[DFT-r2SCAN] ytterbium digermanate (space group Fd-3m, #227): volume per atom = 11 A^3/atom [experiment: volume 10.78 Å³/atom (diffraction)]
[DFT-r2SCAN] Co₃Ni₂Rh₂ (space group C2/m, #12): volume per atom = 12 A^3/atom
[r2SCAN+rVV10] Rb₂PuZrSe₄ (space group P2/m, #10): volume per atom = 29 A^3/atom
[DFT-r2SCAN] CaAuGa₆ (space group P4/mmm, #123): volume per atom = 20 A^3/atom
[DFT-r2SCAN] HoFe4Al8 (space group I4/mmm): volume per atom = 15 A^3/atom
[r2SCAN+U] Cs3Li2CeBr8 (space group P-3m1): volume per atom = 39 A^3/atom
[DFT-r2SCAN] CsPmSiO4 (space group P21/m): volume per atom = 18 A^3/atom
[DFT-r2SCAN] ScMg₄ (space group I4/mmm, #139): volume per atom = 23 A^3/atom
[r2SCAN+rVV10] C₆H₁₅N₃O₁₀P₂ (space group P2₁, #4): volume per atom = 9 A^3/atom [experiment: volume 9.29 Å³/atom (293 K, diffraction)]
[DFT-r2SCAN] Rb₂WAs₂O₉ (space group P-1, #2): volume per atom = 17 A^3/atom
[DFT-r2SCAN] ZrVSi (space group P4/nmm): volume per atom = 16 A^3/atom [experiment: volume 16.41 Å³/atom (diffraction)]
[DFT-r2SCAN] KYbAsO4 (space group R-3): volume per atom = 18 A^3/atom
[DFT-r2SCAN] La2Ir3AgSb4 (space group P-4m2): volume per atom = 23 A^3/atom
[DFT-r2SCAN] Ta₅Ru₆In (space group P2/m, #10): volume per atom = 16 A^3/atom
[DFT-r2SCAN] CaNi₆Al₁₂ (space group R-3m, #166): volume per atom = 15 A^3/atom
[DFT-r2SCAN] TaV2AuN (space group P4/mmm): volume per atom = 14 A^3/atom
[DFT-r2SCAN] Ir2InGa (space group P4/mmm): volume per atom = 15 A^3/atom
[r2SCAN+rVV10] C₁₃H₉ClN₄OS (space group P-1, #2): volume per atom = 11 A^3/atom
[DFT-r2SCAN] TiCr2Mn (space group F-43m): volume per atom = 13 A^3/atom
[DFT-r2SCAN] Co2Rh5Pt2 (space group C2/m): volume per atom = 14 A^3/atom
[DFT-r2SCAN] KMgGaF₆ (space group Imma, #74): volume per atom = 14 A^3/atom
[DFT-r2SCAN] TiW₂AlC₂ (space group P6₃/mmc, #194): volume per atom = 12 A^3/atom
[DFT-r2SCAN] Hf₂Pt₃Cu (space group P4mm, #99): volume per atom = 17 A^3/atom
[DFT-r2SCAN] Sc₃AuAl₃Ge₂ (space group P-62m, #189): volume per atom = 18 A^3/atom